{"formula": "Mg2ZrTiO6", "sg": "I4mm, no. 107", "xc": "MACE-MPA-0 (machine-learned potential)", "mean atomic volume [A^3/atom]": 14.5}
{"formula": "Si3Sb4", "sg": "P6_3, no. 173", "xc": "PBE", "mean atomic volume [A^3/atom]": 32.8}
{"formula": "ZnSiO3", "sg": "C2/m, no. 12", "case": "uniaxial [010] strain of -2.25%", "xc": "PBEsol", "mean atomic volume [A^3/atom]": 9.3, "observed": "unstrained ZnSiO3 (C2/c): volume 11.05 Å³/atom (diffraction)"}
{"formula": "Pb2TiSnO6", "sg": "I4mm, no. 107", "case": "uniaxial [100] strain of -1%", "xc": "SevenNet-l3i5 (machine-learned potential)", "mean atomic volume [A^3/atom]": 13.4}
{"formula": "θ-Ga2Cu", "xc": "PBE", "mean atomic volume [A^3/atom]": 17.2, "observed": "volume 15.59 Å³/atom (diffraction)"}
{"formula": "CsNaF2", "sg": "P4/mmm", "xc": "r²SCAN+D3(BJ)", "mean atomic volume [A^3/atom]": 21.8}
{"formula": "V4CN3", "sg": "P3m1, no. 156", "xc": "MACE-MPA-0 (machine-learned potential)", "remark": "doubtful: it relaxed to a cell whose proportions differ from the given one's by over 8%", "mean atomic volume [A^3/atom]": 10.8}
{"formula": "L12 Fe3Ga", "case": "NM calculation", "xc": "LDA", "mean atomic volume [A^3/atom]": 10.5, "observed": "Fe3Ga (Pm-3m): volume 12.67 Å³/atom (diffraction)"}
{"formula": "Ge3Si3N8", "sg": "P-6, no. 174", "xc": "PET-OMat-S (machine-learned potential)", "mean atomic volume [A^3/atom]": 11.6}
{"formula": "alpha-V2O5", "sg": "Pmmn, no. 59", "xc": "PBEsol", "mean atomic volume [A^3/atom]": 12.5, "observed": "volume 12.91 Å³/atom (diffraction)"}
{"formula": "SiSb2O7", "sg": "P6_3/m, no. 176", "xc": "r2SCAN", "mean atomic volume [A^3/atom]": 14.5}
{"formula": "GeSi2", "sg": "Cm", "case": "+2% uniaxial strain along [100]", "xc": "PBEsol", "mean atomic volume [A^3/atom]": 21.2}
{"formula": "Ag2Hg", "sg": "P6/mmm", "xc": "MACE-MPA-0 (machine-learned potential)", "mean atomic volume [A^3/atom]": 19.6}
{"formula": "Ni4Au5Sn3", "sg": "P3m1", "xc": "SevenNet-0 (machine-learned potential)", "remark": "doubtful: it relaxed to a cell whose proportions differ from the given one's by over 8%", "mean atomic volume [A^3/atom]": 17.3}
{"formula": "GaIn2PAs2", "sg": "I-4m2", "xc": "LDA", "mean atomic volume [A^3/atom]": 24.6}
{"formula": "Ca", "sg": "I4/mmm, no. 139", "xc": "r2SCAN", "mean atomic volume [A^3/atom]": 43.4, "observed": "Ca (Fm-3m): volume 43.93 Å³/atom (298 K, diffraction)"}